{"compound": "pyrochlore Gd2Mo2O7", "system": "ε_[001] = +0.5%, uniaxial", "method": "DFT-PBEsol", "mean density of states in a window of roughly ±0.4 eV centred on EF [states/eV per atom]": 0.488, "spin polarization around the Fermi energy [%]": 16.50, "maximum site-projected spin moment [Bohr magnetons]": 6.796, "E_strained − E_unstrained [meV per atom]": 0.172, "uniaxial tensile stress (negative in compression) [GPa]": 1.110, "measured": "unstrained Gd2Mo2O7 (pyrochlore, Fd-3m): ordered moment = 5.7 μB (for Gd, saturation value, neutron diffraction)"}
{"compound": "intermetallic RhCo11", "space_group": "Pmm2", "system": "(100)-plane biaxial strain: +4.5%", "method": "DFT-PBEsol", "total magnetic moment per atom [μB/atom]": 1.54}
{"compound": "LaSi2TaO8", "space_group": "I-4m2", "method": "DFT-PBEsol", "a-axis length [Å]": 6.864, "lattice parameter c [Å]": 5.987, "crystallographic density Dx [g/cc]": 5.934, "mean nearest-neighbor separation [Å]": 1.744}
{"compound": "Al3 As2 Sb1", "space_group": "P3m1", "method": "RPBE", "remark": "without LO-TO splitting", "maximum zone-center phonon frequency (no LO-TO splitting) [cm⁻¹]": 354}
{"compound": "rhombohedral barium titanate", "system": "(0001) plane strained biaxially by +2.4%, remaining dimensions unchanged", "method": "PET-OMat-S+D3(BJ) (machine-learned potential)", "remark": "without LO-TO splitting", "maximum zone-center phonon frequency (no LO-TO splitting) [cm⁻¹]": 532, "measured": "unstrained BaTiO3 (R3m): highest zone-centre phonon = 522 cm⁻¹ (single crystal, Raman scattering)"}
{"compound": "ScTaPd6", "space_group": "P4/mmm", "method": "DFT-PBE", "remark": "doubtful", "mean density of states in a window of roughly ±0.2 eV centred on EF [states/eV per atom]": 0.234}
{"compound": "Sc2TaNbO8", "space_group": "P2", "system": "+2.25% shear strain between [010] and [100]", "method": "DFT (LDA)", "electron band mass [m0]": 1.91}
{"compound": "Mo1 Se1 Te1", "system": "free-standing 2D crystal, uniaxial ε = +3% along the shortest lattice translation", "method": "DFT-PBE", "mean nearest-neighbor separation [Å]": 2.603, "z_max − z_min of the atomic positions [Å]": 3.450, "shortest center-to-vertex distance in the Se coordination polyhedron [Å]": 2.550, "longest center-to-vertex distance in the Se coordination polyhedron [Å]": 2.575, "lateral strain ε_lat (in-plane) [%]": -0.716}
{"compound": "intermetallic CaMg", "space_group": "R-3m", "system": "C2/m site ordering", "method": "PBE+D3(BJ)", "mean density of states in a window of roughly ±0.4 eV centred on EF [states/eV per atom]": 0.901, "energy per atom referenced to the R-3m atomic arrangement [meV per atom]": 0.352}
{"compound": "TaP", "space_group": "I41md", "system": "-0.8% uniaxial strain along [100]", "method": "DFT-PBEsol", "average volume per atom [A^3/atom]": 15.4}
{"compound": "NiBi4", "space_group": "P4/nbm", "method": "MACE-MPA-0 (machine-learned potential)", "E_f [eV per atom]": 0.02}
{"compound": "zinc-blende hafnium carbide", "method": "PET-OMat-S (machine-learned potential)", "E − E(P63mc) [meV per atom]": 75.63}
{"compound": "GaAl2", "space_group": "P-3m1", "system": "+1.2% biaxial strain in the (0001) plane", "method": "DFT (LDA)", "lowest ω_opt(Γ) (< 0 if imaginary) [cm⁻¹]": 66.55}
{"compound": "Ga1 In3 S1 Se3", "space_group": "P3m1", "system": "(0001) plane strained biaxially by +2%, remaining dimensions unchanged", "method": "PBE+D3(BJ)", "mean nearest-neighbor separation [Å]": 2.603, "shortest center-to-vertex distance in the S coordination polyhedron [Å]": 2.564, "longest center-to-vertex distance in the S coordination polyhedron [Å]": 2.564}
{"compound": "Ta2Nb4C3 (tantalum niobium carbide)", "space_group": "C2/m", "system": "ordering with C2/m symmetry, 50% of pairs unlike", "method": "DFT-r2SCAN", "average volume per atom [A^3/atom]": 14.0}
{"compound": "In4 S1 Se3", "space_group": "P3m1", "method": "PET-OMat-S+D3(BJ) (machine-learned potential)", "bulk elastic modulus [GPa]": 27}